formula, space group, system, method, average volume per atom [Å3/atom], measured
cubic HfPt6In, Fm-3m, -, r²SCAN, 16.1, -
tetragonal CuMgNi2O4, I4/mmm, -, r2SCAN+U, 9.2, -
hexagonal MnPd3, P63/mmc, -, revTPSS, 14.5, MnPd3 (I4/mmm): volume 14.83 Å³/atom (diffraction)
tetragonal NdCrOTe, P4/nmm, -, r²SCAN, 20.8, -
orthorhombic CaMg2Te3, Pnma, -, r²SCAN, 33.4, -
monoclinic AgAlTi2O6, C2/m, -, r²SCAN, 10.9, -
monoclinic AgZnAlO3, Cm, -, r²SCAN, 11.4, -
ζ-Fe2N-type W2C, -, -, r²SCAN, 12.4, -
VMnRu2, Fm-3m, -, r²SCAN, 13.4, -
orthorhombic Cu3Si, Pmmn, spin-unpolarized, r²SCAN, 11.6, -
monoclinic Mn2MoO6, P2/c, -, r2SCAN+U, 11.4, -
monoclinic CuHfTaTe5, C2/m, spin-unpolarized, r2SCAN+rVV10, 28.4, -
monoclinic Cs10Nb2Pb5Sn4S8, Cm, -, r2SCAN+rVV10, 42.5, -
monoclinic BiSc3O6, P21/c, -, r2SCAN+rVV10, 12.9, -
cubic Zn2Co3ReAsS7, P-43m, -, r²SCAN, 16.3, -
monoclinic Y3O4, P21/c, -, r²SCAN, 16.3, -
orthorhombic ScSb3S6, Pnma, -, r2SCAN+rVV10, 23.6, -
HgZn3Se3S, Cm, -, r2SCAN+rVV10, 23.1, -
monoclinic YZrAsS5, P21/c, spin-unpolarized, r2SCAN+rVV10, 20.8, -
Pt3AgO, R-3m, -, r²SCAN, 14.4, -
cubic Na3TmSb2, Ia-3, -, r²SCAN, 31.5, -
orthorhombic LaSn3Si3, Cmc21, -, r²SCAN, 24.2, -
monoclinic Tl2Sn2TaO5, P21/c, -, r²SCAN, 17.8, -
Pt3P4, P21/c, -, r2SCAN+rVV10, 16.8, -
ZnAuF3, Pmma, -, r²SCAN, 14.8, -
tetragonal LaZnO2, P4/mmm, -, r²SCAN, 13.9, -
triclinic AgBi2Te4, P-1, -, r2SCAN+rVV10, 31.8, -
triclinic MgMnTa2Se6, P1, -, r2SCAN+rVV10, 21.9, -
trigonal CdSe, P3221, -, r2SCAN+rVV10, 24.1, CdSe (P63mc): volume 28.05 Å³/atom (diffraction)
CrSn2O6, Pmn21, -, r2SCAN+U+rVV10, 11.2, -
tetragonal Y4Ge, I4/mmm, -, r²SCAN, 33.3, -
monoclinic Tl2YAuS3, C2/c, -, r2SCAN+rVV10, 26.0, -